Calculated properties

PBEsol gives Sc4ZrFe5 [P4/mmm] (P = 6 GPa) a magnetic moment of 0.20 μ_B/atom.
r2SCAN predicts that HfZrMoTiO8 [P222] (+0.8% [010] uniaxial strain) has a magnetic moment of 0.17 μ_B/atom.
r2SCAN gives USb2 [Pa-3] a magnetic moment of 0.67 μ_B/atom.
r2SCAN+SOC predicts that VCo4Ga3 [I4/mmm] has a magnetic moment of 0.31 μ_B/atom.
PBEsol gives NiVO3 [R-3] a magnetic moment of 0.20 μ_B/atom.
HSE06 gives Zr2PdMn3Al2 [P3m1] a magnetic moment of 1.32 μ_B/atom.
PBEsol predicts that Mn2IrCo3Ga2 [P-4m2] has a magnetic moment of 1.02 μ_B/atom.
vdW-DF-cx+SOC gives L12 PuAl3 a magnetic moment of 0.00 μ_B/atom.
r2SCAN gives NbV2O6 [P4_2/mnm] (constrained to the NbMo2O6 lattice) a magnetic moment of 0.33 μ_B/atom.
revTPSS predicts that NiO [Fm-3m] (remark: not the ground state) has a magnetic moment of 0.99 μ_B/atom.
r2SCAN predicts that Ni5Al [P4/mmm] has a magnetic moment of 0.32 μ_B/atom.
LDA (VWN) gives MnCr6Al6 [Immm] (constrained to the MnCr6Ga6 lattice) (remark: doubtful) a magnetic moment of 0.27 μ_B/atom.
HSE06 predicts that Mn2CoS2O4 [Cm] (+0.8% [010] uniaxial strain) has a magnetic moment of 0.58 μ_B/atom.
HSE03 gives Co2Pt2Ni3 [C2/m] (uniaxial strain ∥ [010]: +2.4%, transverse dimensions constant) a magnetic moment of 1.13 μ_B/atom.
TM predicts that Ti3WRu3Co [P4mm] has a magnetic moment of 0.24 μ_B/atom.
mBEEF gives CsFeSb [P4/nmm] (P = 2 GPa) a magnetic moment of 0.00 μ_B/atom.
LDA gives FeRhPd2 [P4/mmm] (two-up, one-down spin sequence) a magnetic moment of 0.34 μ_B/atom.
LDA gives FeBiO4 [I41/a] (at 3 GPa) a magnetic moment of 0.50 μ_B/atom.
v2-sregTM predicts that Fe7Ni2 [P-31m] has a magnetic moment of 2.24 μ_B/atom.
optB88-vdW predicts that TaVSn2Se8 [P-1] has a magnetic moment of 0.12 μ_B/atom.
r2SCAN+D4 predicts that a 2D sheet of CuCl2 (uniaxial strain εyy = +1.2%, y in-plane and ⊥ shortest lattice vector) has a magnetic moment of 0.33 μ_B/atom.
r2SCAN predicts that Fe2AlB2 MAB phase (+2.4% [100] uniaxial strain) has a magnetic moment of 0.60 μ_B/atom. As measured, unstrained Fe2AlB2 (Cmmm) has a saturation moment per atom of 0.48 μB (2 K, saturation magnetisation).
HSE06 gives VAu3 [Pm-3m] (spins parallel) a magnetic moment of 0.77 μ_B/atom.
PBEsol predicts that Ni2AgCu5 [C2/m] (+2% [001] uniaxial strain) has a magnetic moment of 0.00 μ_B/atom.